Simulation summary

GGA-PBEsol predicts that tetragonal indium monoantimonide (P4/mmm) has a density of states within about 0.2 eV of the Fermi level of 0.527 states/eV per atom and a mean Fermi velocity of 10.98 10⁵ m/s.

GGA-PBE predicts that tetragonal RuCoSi3 (ruthenium cobalt silicide) (P-4c2) has an energy of formation of -0.39 eV per atom.

GGA-PBEsol gives orthorhombic intermetallic La2Co3 (Cmce) ([001] axis strained by +2.4%, remaining dimensions unchanged) a density of states within about 0.2 eV of the Fermi level of 0.929 states/eV per atom, a spin polarisation near the Fermi level of -27.59 %, a largest spin moment on one atom of 0.852 μB, an energy relative to the unstrained cell of 2.898 meV/atom and a uniaxial stress, positive in tension of 2.098 GPa. Measurements on unstrained La2Co3 (Cmce) find an ordered moment of 0.35 μB (powder, for Co, neutron diffraction).

SCAN predicts that cubic iron trichloride (Pm-3m) has a largest spin moment on one atom of 3.800 μB. Experimentally, FeCl3 (rhombohedral) has an ordered moment of 4.3 μB (for Fe, neutron diffraction).